First-principles data

Calculations on BaPbZr2O6 (#123) (+3% strain applied along the [110] axis) with DFT-PBE (remark: doubtful) yield a hole conductivity effective mass (directional harmonic mean) of 1.569 m_e. Calculations on Sr6SnPbO2 (#225) (lattice parameters set to Ca6SnPbO2 values) with SevenNet-0 (machine-learned potential) yield an isotropic aggregate V_P of 5.145 km s⁻¹, a polycrystalline transverse sound velocity of 2.597 km s⁻¹ and a Debye temperature from elastic wave velocities of 305.0 K. With DFT-PBEsol, we obtain for Co3NiTi2 (Amm2) (on the lattice of Co3NiIn2) a calculated bandgap energy of 0.0 eV. Calculations on HfZr2TiSe8 (P2/m) (+1% biaxial strain in the (100) plane, other dimensions held) with r2SCAN+D3(BJ) yield an average nearest-neighbour interatomic distance of 2.634 Å, a shortest Zr–neighbor distance in the first coordination shell of 2.670 Å and a longest Zr bond length in the first coordination shell of 2.706 Å. With rVV10, we obtain for cubic perovskite calcium hafnium oxide (external pressure of 2 GPa) an electron effective mass of 0.48 m_e. With DFT (LDA), we obtain for aluminium arsenide (lattice parameters set to AlP values) (remark: without LO-TO splitting) a highest phonon wavenumber at q = 0 (without LO–TO splitting) of 407 cm^-1. In experiments on unstrained AlAs (zinc blende, F-43m), the highest zone-centre phonon is 363 cm⁻¹ (Raman). With DFT-PBE, we obtain for H-lanthanum orthoborate (#11) (+2% strain applied along the [001] axis) an average high-frequency dielectric constant of 3.662 and a zero-frequency electronic refractive index (directional average) of 1.914. Experimentally, unstrained LaBO3 (Pnma) has a refractive index of 1.8 (powder, at 589 nm, least principal value, grain immersion in white light). Calculations on Bi2OTe2 (#129) with PBE+D3(BJ) yield a density of 8.238 g/cm3, an average nearest-neighbour interatomic distance of 2.725 Å, a cell parameter a of 4.198 Å, a lattice constant c of 15.77 Å and a Bi-site bond distance averaged over the first neighbor shell of 2.756 Å.